How well do first-principles methods describe α-glycine (C2H5O2N) (P21/c)?

### Volume
| source | value | notes |
|---|---|---|
| r2SCAN+D4 | 7.41 Å³/atom | calculated |
| lab | 7.75 Å³/atom | 323 K, diffraction |

### Formation energy
| source | value | notes |
|---|---|---|
| r2SCAN+D4 | -0.627 eV/atom | calculated |
| lab | -528.4 kJ/mol, or -0.5476 eV/atom | formation enthalpy, 298.15 K, Active Thermochemical Tables evaluation |